DFT results

We ran GGA-PBEsol on a (0 1 0)-oriented surface of In$_2$GaAl$_2$As$_5$ [Cm] (8.3 Å thin film) and found that its computed smallest direct gap is 1.224 eV.
When a sheet of TaWS$_4$ [Cm] (1L) is calculated with rev-vdW-DF2, the cleavage energy is 0.51 J/m².
We ran PBEsol+D3(BJ) on ordered Mg$_{0.5}$Hg$_{0.5}$S [R3m] and found that its computed band gap is 0.93 eV.
When Ge substituting for Si in NbSiAs [P4/nmm] (1 in 8) is calculated with GGA-PBEsol, the density of states within about 0.4 eV of the Fermi level is 0.241 states/eV per atom.
Measurements on bulk NbSe2 (2H, P63/mmc) find a band gap of 0 eV (a metal, no gap). We ran optB86b-vdW on a sheet of 3R-niobium(IV) selenide (1L) and found that its computed band gap is 0.00 eV.
When a (0 0 1)-oriented surface of TiAl$_2$ [Cmcm] (9.4 Å thin film) is calculated with GGA-PBEsol, the work function is 4.23 eV.
When a (1 1 1)-oriented surface of Cu3Au-type AuAg$_3$ (4.8 Å thin film) is calculated with PBE+D4, the work function is 4.88 eV.
We ran LDA on AgPb [Pm-3m] and found that its volume is 22.3 Å³ per atom.
When HfVS4 [P2/m] is calculated with GGA-PBE, the magnetic moment is 0.17 μB per atom.
We ran r²SCAN on Au$_3$Ag$_3$In$_2$ [P2] and found that its density of states within about 0.4 eV of the Fermi level is 0.278 states/eV per atom.
When a neutral Al monovacancy in Nb$_2$AlC MAX phase (-0.75% biaxial strain in the (0001) plane of the ordered structure, 32-atom supercell, referenced to the pure elements) is calculated with PET-OMAD-S (machine-learned potential), the formation energy is 2.72 eV.
We ran GGA-PBE on Na$_2$InPb [P6$_3$/mmc] and found that its volume is 31.5 Å³ per atom.
We ran PBEsol0 on a (0 1 0)-oriented surface of Ag$_3$In$_2$BiO$_6$ [C2/m] (15.3 Å thin film) and found that its ionization energy is 5.98 eV.
When a (0 0 1)-oriented surface of hübnerite (manganese tungsten oxide) (7.5 Å thin film) is calculated with GGA-PBE (remark: doubtful: it includes the strain energy of another functional's geometry), the surface energy is 0.95 J/m².
When GeSe (Pnma) is measured, the electron affinity is 4.27 eV (ionisation energy less the band gap). When a sheet of alpha-germanium(II) selenide [Pnma] (N = 3 layers) is calculated with GGA-PBE, the electron affinity is 3.59 eV.
We ran PBEsol+D3(BJ) on Ga$_6$N$_3$P$_2$As [P3m1] and found that its density of states within about 0.4 eV of the Fermi level is 0.072 states/eV per atom.
We ran GGA-PBEsol on a (11-20) film of tantalum diboride (TaB$_2$) (around 9 angstroms thick, outermost tantalum swapped out for molybdenum) and found that its computed band gap is 0.00 eV.
When a neutral C monovacancy in Cs$_2$PtC$_2$ [P-3m1] (30-atom supercell) is calculated with r²SCAN, the net spin moment of the cell is 2 μB.
We ran LDA on a Sb-for-S substitution (site 1 of 5) in zinc monosulfide (ZnS) [Cm] (substitution level 1/15) (remark: doubtful: it includes the strain energy of another functional's geometry) and found that its substitution energy is 3.84 eV.
We ran PBEsol+D3(BJ) on ordered Mg$_{0.5}$Zn$_{0.5}$Cl$_2$ [P2/m] and found that its computed smallest direct gap is 4.385 eV.
We ran LDA on the (10-10) surface of breithauptite (NiSb) [P63/mmc] (10.2 Å film) and found that its density of states within about 0.2 eV of the Fermi level is 0.629 states/eV per atom.
We ran GGA-PBE on Sc$_2$PBr$_3$ [P4/mmm] and found that its bulk modulus is 54 GPa.
We ran SCAN on a (0 0 1)-oriented surface of alpha-cristobalite germanium(IV) oxide (10.8 Å thin film) and found that its electron affinity is 5.65 eV.
We ran GGA-PBEsol on a (110) film of Hf$_2$PtCu (around 9 angstroms thick, outermost copper swapped out for zinc) and found that its work function is 3.96 eV.
When CoNi$_4$Al$_3$Si$_2$ [Amm2] is calculated with LDA, the density of states within about 0.4 eV of the Fermi level is 0.427 states/eV per atom and the largest spin moment on one atom is 0.000 μB.
When ZrSiGe$_2$O$_8$ [P2/m] is calculated with GGA-PBEsol, the density is 5.523 g/cm³, the mean distance to the nearest neighbour is 1.874 Å, the lattice constant a is 4.452 Å, the lattice constant b is 2.928 Å, the lattice constant c is 9.054 Å and the β of the conventional cell is 90.25 °.
We ran SevenNet-l3i5 (machine-learned potential) on a (1 0 0)-oriented surface of Li$_2$Mg [Cmcm] (7.3 Å thin film) and found that its surface energy is 0.39 J/m².
We ran r2SCAN+rVV10 on a Sb-for-Te substitution in Hf$_2$ZrSe$_5$Te [P3m1] (substitution level 1/4) and found that its density of states within about 0.4 eV of the Fermi level is 0.162 states/eV per atom.
We ran LDA on Cd2SSe [Cm] and found that its computed widest gap near the Fermi level is 0.529 eV and its computed gap between filled and empty levels is 0.529 eV.
When neutral antisite Fe on the Al sublattice in CrFe$_2$Al [Fm-3m] (32-atom supercell, elemental reference states) is calculated with PET-OMat-S (machine-learned potential), the formation energy is 1.33 eV.
When IrCuAl$_2$ [Cmme] is calculated with SevenNet-l3i5 (machine-learned potential), the volume is 13.6 Å³ per atom.
We ran r²SCAN on a (0001)-oriented surface of Sr$_3$CrN$_3$ [P6$_3$/m] (5.2 Å thin film) and found that its mean distance to the nearest neighbour is 2.088 Å, its distance between the film's outermost nuclei is 2.570 Å and its shortest distance between two atoms is 1.734 Å.